formula; space group; case; lab value; theory; remark; result
ordered Hf0.75Ti0.25SeTe; P3m1, #156; Hf-site Sc (Sc(Hf)) (next to 3 Se and 3 Te), 1-in-9 replacement; -; r2SCAN+D3(BJ); -; electronic DOS in a window of about ±0.4 eV centered on the Fermi energy 0.262 states/eV per atom
Er2O2Se; P-3m1; -; -; PBEsol+SOC; -; "electronic DOS in a window of about ±0.2 eV centered on the Fermi energy 1.760 states/eV per atom; largest atomic spin magnetic moment 2.654 μ_B; largest single-atom μ_orb (magnitude) 4.193 μ_B"
Co3FeB4; Cmc2_1, #36; -; -; PET-OMat-S (machine-learned potential); -; cell volume per atom 7.8 Å³ per atom
ordered ZnSn0.5Si0.5N2; Pmn2_1, #31; Si-site Bi (Bi(Si)), 1-in-4 replacement; -; LDA; -; "net spin magnetisation per cell 0.926 μ_B; largest atomic spin magnetic moment 0.186 μ_B"
ordered Li4Zn0.5Cd0.5N2; P2/m, #10; -; -; vdW-DF-C09; doubtful: it includes the strain energy of another functional's geometry; formation energy from the elements -0.54 eV atom⁻¹
TlRuF6; R-3m, #166; -; -; HSE06; -; calculated band gap 2.45 eV
cadmium metastannate; R3c, #161; -; -; PBEsol; -; "direction-averaged hole mass m_h (harmonic mean) 2.068 m_e; modulus of rigidity (Hill average) 72.12 GPa; isotropic Young's modulus in the Voigt–Reuss–Hill (VRH) scheme 188.7 GPa; elastic stiffness constant C11 297.4 GPa; elastic stiffness constant C12 144.5 GPa"
(100)-oriented Bi2VTi4 surface; I4/mcm, #140; 10.4 Å thick; -; HSE06; -; vacuum work function 4.03 eV
Ag3Au13; Amm2, #38; Ag-site Li (Li(Ag)) (next to 2 Ag and 10 Au), 1-in-6 replacement; -; r2SCAN+SOC; doubtful; electronic DOS in a window of about ±0.4 eV centered on the Fermi energy 0.269 states/eV per atom
CsHSe; -; thin film exposing the (100) face, thickness t ≈ 10 Å (ordered-cell indices); -; HISS+SOC; -; calculated band gap 3.82 eV
(001)-oriented WTa2Ge3Si3 surface; C2, #5; 6.6 Å thick; -; HSE06; -; vacuum work function 4.19 eV
ordered Ba1.5Sr0.5CaMg; Immm, #71; -; -; BEEF-vdW; doubtful: it includes the strain energy of another functional's geometry; energy relative to the composition-weighted average of Ba3Sr3Mg2 and Ba3Ca3Mg2 in their Immm forms -0.858 meV atom⁻¹
Ba3FeO4; R-3c; Ga substituting for Fe, 1 in 4; -; PBEsol; doubtful; net spin magnetisation per cell 11 μ_B
RhPoBr; -; sheet; -; HSE06; -; ionization energy 5.90 eV
PtTeSe4; C2/m, #12; atomically thin sheet, 2-layer-thick film; -; r2SCAN+D3(BJ); -; CBM depth below vacuum 4.81 eV
Nb3Ir; Pm-3n; Pd substituting for Nb, 1 in 24; -; HSE06; -; electronic DOS in a window of about ±0.4 eV centered on the Fermi energy 0.506 states/eV per atom
Cu4Ga3AlSe8; P1; neutral Al-on-Cu antisite (site 4 of 4), 32-atom cell; -; HSE06; -; "calculated largest eigenvalue gap in the neighborhood of the Fermi level 1.257 eV; calculated E_LUMO − E_HOMO 0.000 eV"
germanium(IV) sulfide; I-42d, #122; Ge-site Ir (Ir(Ge)), 10% Ir doping; undoped GeS2 (phase not stated): band gap = 3.4 eV; DD-RSH-CAM; doubtful: the run may have ended in a false, metastable or unconverged electronic or spin state; "calculated largest eigenvalue gap in the neighborhood of the Fermi level 0.843 eV; calculated E_LUMO − E_HOMO 0.000 eV"
ordered AgZnAl0.5Ga0.5Se3; P1, #1; -; -; HSE06; -; formation energy from the elements -0.72 eV atom⁻¹
IrZrGe; Pnma, #62; -; a = 6.569, b = 4.027, c = 7.528 Å (polycrystal, powder X-ray diffraction, on the paper's own axes); r²SCAN; -; "lattice parameter along the a axis 6.607 Å; unit-cell edge length b 4.041 Å; length of lattice vector c 7.539 Å; density ρ 11.75 g cm⁻³; mean NN distance 2.611 Å; avg. distance from Ge to its 9 NNs 2.698 Å"
MgCdZn2S4; I-42m; O substituting for S, 1 in 20; -; DD-PBE0; -; "calculated largest eigenvalue gap in the neighborhood of the Fermi level 3.260 eV; calculated E_LUMO − E_HOMO 3.260 eV"
Ga3RhSc2; P6_3/mmc, #194; -; -; PBEsol; doubtful: the average over energy may be far from the value at the Fermi level itself, and can even change the other way; electronic DOS in a window of about ±0.4 eV centered on the Fermi energy 0.656 states/eV per atom
PtHf10Sb5; C2, #5; neutral antisite Sb on the Hf sublattice (Sb(Hf)) (15-fold site), 32-atom supercell, referenced to the pure elements; -; PBEsol; -; E_form 1.55 eV
ordered ScVGe0.5Si0.5; P4mm, #99; Ge-site Sb (Sb(Ge)), 1-in-4 replacement; -; LDA; doubtful: it includes the strain energy of another functional's geometry; ΔE_sub 0.32 eV
YLu2ScO6; R3; neutral Lu vacancy (site 2 of 2), 30-atom cell; -; r²SCAN; -; "average outward displacement of the defect's nearest neighbors 0.311 Å; maximum host-atom displacement 0.357 Å"
ordered Zn0.125Hg0.875Se0.25Te0.5S0.25; P1, #1; -; -; SevenNet-l3i5+D3(BJ) (machine-learned potential); -; cell volume per atom 29.3 Å³ per atom
ordered Hf0.5Zr0.5SnS4; I-4m2, #119; neutral antisite Hf on the Sn sublattice (Hf(Sn)) (site 1 of 2), 24-atom supercell, referenced to the pure elements; -; vdW-DF3-opt2; doubtful: it includes the strain energy of another functional's geometry; E_form -2.62 eV
LaCoAl6; P4/mmm; Ge substituting for Al (5-fold site), 1 in 24; -; PET-OMAD-S (machine-learned potential); -; ΔE_sub -0.93 eV
(010)-oriented In3Rh2La3 surface; C2/m, #12; 4.8 Å thick; -; PBEsol; -; calculated band gap 0.00 eV
sodium gallate; -; thin film exposing the (010) face, ca. 7 Å thick, outermost sodium exchanged for copper; -; HSE06; -; ionization energy 6.79 eV
(100)-oriented Cs2Te3 surface; Immm, #71; 6.6 Å thick; -; r²SCAN; -; surface energy σ 0.40 J/m2
(11-20)-oriented CrLaAs2 surface; R-3m, #166; 6.0 Å thick; -; GAM; -; vacuum work function 3.48 eV